Simulation summary

trigonal ordered MgS0.5Te0.5 (P3m1), -2% uniaxial strain along [0001] / hybrid DFT (HSE06) / volume 27.6 Å³ per atom
alpha-VIr, -2.4% uniaxial strain along [010] / SG4 / volume 13.3 Å³ per atom [experiment: unstrained VIr (Cmmm): volume 13.67 Å³/atom (diffraction)]